Calculated properties

HSE06@PBE run on rhombohedral perovskite lanthanum aluminate, +3% biaxial strain in the (0001) plane finished: calculated bandgap = 6.1 eV [measured: unstrained LaAlO3 (rhombohedral perovskite, R-3c): band gap 5.5 eV (single crystal, 300 K, VUV optical absorption)]
MACE-MPA-0 (machine-learned potential) run on CuAu-I ordered In0.5Ga0.5As (space group P-4m2, no. 115) (remark: without LO-TO splitting) finished: highest optical phonon frequency at Γ = 229 cm^-1